| formula | symmetry | case | functional | remark | calculated bandgap [eV] | observed |
|---|---|---|---|---|---|---|
| Al$_2$C$_4$Nb$_3$Ti$_3$ | P$\bar{3}$m1, No. 164 | -1% (0001) biaxial strain | DFT-r2SCAN | - | 0.00 | - |
| Co$_3$Ni$_3$Ru$_2$ | P$\bar{4}$m2, No. 115 | - | DFT-PBE | - | 0.00 | - |
| beta-NaS | - | +0.5% axial strain in the [0001] direction | PBE+D4 | - | 1.16 | - |
| Ag$_9$InSn$_2$ | P$\bar{6}$m2, No. 187 | -2.4% (11$\bar{2}$0) biaxial strain | DFT-PBEsol | - | 0.00 | - |
| Ge$_2$InSbTe$_5$ | P$\bar{3}$m1, No. 164 | P$\bar{3}$m1-ordered, unlike-pair fraction 33% | DFT (LDA) | - | 0.00 | - |
| O$_6$Pb$_2$SeTe | Pm, No. 6 | at the lattice parameters of Ba$_2$TeSeO$_6$ | DFT-r2SCAN | - | 2.96 | - |
| GaAlS3 | C2/m | - | DFT-r2SCAN | - | 2.09 | - |
| WMoN2 | P-3m1 | +1% uniaxial strain along [0001], other dimensions held | optB88-vdW | - | 0.00 | - |
| AlN$_4$ScY$_2$ | P$\bar{4}$2m, No. 111 | - | DFT-PBE | - | 0.90 | - |
| Al$_2$Cu | P$\bar{3}$m1, No. 164 | uniaxial ε_[1$\bar{1}$00] = +1.5%, ε$_⊥$ = 0 | revPBE | - | 0.00 | unstrained Al2Cu (Al2Cu type, I4/mcm): band gap = 0 eV (a metal, no gap) |
| β-N$_4$Si$_3$ | - | - | HSE06@PBE | - | 5.72 | N4Si3 (Fd-3m): band gap = 5.05 eV |
| CoMnSn$_2$ | Fm$\bar{3}$m, No. 225 | - | LAK | not the ground state | 0.00 | - |
| KBiHf2O6 | Amm2 | at 10 GPa | HSEsol | - | 5.09 | - |
| GeSi$_3$ | C2/m, No. 12 | -0.75% axial strain in the [100] direction | HSE06@PBE | - | 1.06 | - |
| BaF$_4$Mg | Pmn2$_1$, No. 31 | - | HSE06@PBE | - | 7.91 | BaF4Mg (Cmc21): optical gap = 9.5 eV (absorption onset from transmission and excitation spectra) |
| LiO$_6$RbTa$_2$ | R32, No. 155 | at the lattice parameters of KLiTa$_2$O$_6$ | DFT-r2SCAN | - | 2.94 | - |